{"compound": "cubic caesium auride (CsAu)", "space_group": "#221", "expt.": "band gap = 2.5 eV", "method": "QSGW", "calculated energy band gap [eV]": 2.74}
{"compound": "monoclinic cesium strontium lead fluoride (Cs2SrPbF6)", "space_group": "#7", "method": "HSE06 hybrid DFT", "calculated energy band gap [eV]": 5.21}
{"compound": "orthorhombic indium gallium bromide (InGaBr2)", "space_group": "#51", "method": "HSE06 hybrid DFT", "calculated energy band gap [eV]": 1.26}
{"compound": "Ga3IrSeS2", "space_group": "Cm", "system": "start: r²SCAN", "method": "GW (G0W0@r²SCAN)", "calculated energy band gap [eV]": 2.41}
{"compound": "rhombohedral Y2AsS", "space_group": "#166", "method": "r2SCAN meta-GGA", "calculated energy band gap [eV]": 0.00}
{"compound": "stibiotantalite (TaSbO4)", "expt.": "band gap = 3.7 eV (powder, diffuse reflectance)", "method": "HSE06 hybrid DFT", "calculated energy band gap [eV]": 4.21}
{"compound": "cubic YbPd2 intermetallic", "space_group": "#227", "method": "r2SCAN meta-GGA", "calculated energy band gap [eV]": 0.00}
{"compound": "orthorhombic LiGaAl intermetallic", "space_group": "#65", "method": "r2SCAN meta-GGA", "calculated energy band gap [eV]": 0.00}
{"compound": "ZnIn2Te4", "space_group": "I-4", "expt.": "band gap = 1.4 eV (roughly, a direct gap, at an unstated temperature, by optical absorption)", "method": "HSE06 hybrid DFT", "calculated energy band gap [eV]": 1.73}
{"compound": "CsGeCl3", "space_group": "R3m", "method": "r2SCAN meta-GGA", "calculated energy band gap [eV]": 4.94}
{"compound": "In2PSBr", "space_group": "P3m1", "method": "r²SCAN+rVV10", "calculated energy band gap [eV]": 0.74}
{"compound": "tetragonal TlICl", "space_group": "#139", "method": "HSE06 hybrid DFT", "calculated energy band gap [eV]": 2.44}
{"compound": "TlSnCl3", "space_group": "Cc", "method": "HSE06 hybrid DFT", "calculated energy band gap [eV]": 3.05}
{"compound": "SrTiCl6", "space_group": "P1", "method": "an optimally tuned hybrid with spin-orbit coupling", "calculated energy band gap [eV]": 4.87}
{"compound": "TlY(TeO3)2", "space_group": "P21/c", "method": "HSE06 hybrid DFT", "calculated energy band gap [eV]": 4.02}
{"compound": "tetragonal Li2SrSiTe4", "space_group": "#121", "method": "r²SCAN+rVV10", "calculated energy band gap [eV]": 0.88}
{"compound": "cubic magnesium rhodium hydride (Mg2RhH7)", "space_group": "#225", "method": "r2SCAN meta-GGA", "calculated energy band gap [eV]": 1.79}
{"compound": "trigonal lithium manganese zirconium bromide (Li2MnZr2Br12)", "space_group": "#162", "method": "r²SCAN+rVV10", "calculated energy band gap [eV]": 1.81}
{"compound": "SrIr2Ge", "space_group": "R-3m", "method": "r2SCAN meta-GGA", "calculated energy band gap [eV]": 0.00}
{"compound": "rhombohedral magnesium beryllium tantalum nitride (MgBe2Ta2N4)", "space_group": "#166", "method": "r²SCAN+rVV10", "calculated energy band gap [eV]": 0.63}
{"compound": "CsHgCl3", "space_group": "I4/mmm", "method": "r²SCAN+rVV10", "calculated energy band gap [eV]": 0.81}
{"compound": "MgCdO2", "space_group": "Fd-3m", "method": "HSE06 hybrid DFT", "calculated energy band gap [eV]": 2.93}
{"compound": "monoclinic lead mercury iodide (PbHgI4)", "space_group": "#12", "method": "HSE06 hybrid DFT", "calculated energy band gap [eV]": 1.75}
{"compound": "tetragonal platinum aluminum silicide (Pt4Al5Si3)", "space_group": "#111", "method": "DFT (PBEsol)", "calculated energy band gap [eV]": 0.00}
{"compound": "orthorhombic SnNCl", "space_group": "#59", "method": "HSE06 hybrid DFT", "calculated energy band gap [eV]": 2.20}
{"compound": "tetragonal barium lead fluoride (BaPbF4)", "space_group": "#123", "method": "HSE06 hybrid DFT", "calculated energy band gap [eV]": 5.38}
{"compound": "monoclinic RbB2F7", "space_group": "#5", "method": "PBE0", "calculated energy band gap [eV]": 10.77}
{"compound": "orthorhombic SrAg2GeSe4", "space_group": "#23", "method": "HSE06 hybrid DFT", "calculated energy band gap [eV]": 0.73}
{"compound": "monoclinic bismuth orthotantalate (BiTaO4)", "space_group": "#15", "expt.": "BiTaO4 (P-1): band gap = 2.77 eV (powder, UV-visible diffuse reflectance)", "method": "vdW-DF-cx", "calculated energy band gap [eV]": 2.79}
{"compound": "PaGa3", "space_group": "I4/mmm", "method": "r2SCAN meta-GGA", "calculated energy band gap [eV]": 0.00}
{"compound": "monoclinic thallium lanthanum copper telluride (Tl3LaCu2Te4)", "space_group": "#12", "method": "r²SCAN+rVV10", "calculated energy band gap [eV]": 0.83}
{"compound": "monoclinic NaAsTe2", "space_group": "#15", "method": "HSE06 hybrid DFT", "calculated energy band gap [eV]": 1.16}